First-principles data

In the lab, unstrained Fe0.25Co0.25Ni0.25Pt0.25 (alloy, Fm-3m) shows a saturation moment per atom of 1.464 μB (magnetization isotherm at 50 K). LDA gives orthorhombic FeCoPtNi [Pmmm, no. 47] ([010] axis strained uniaxially by -2%) a magnetic moment of 1.32 μB/atom.

AM05 gives CuIn2GeO6 [P-6m2] (remark: doubtful) an average DOS within approximately ±0.2 eV of the Fermi level of 0.505 states/eV per atom.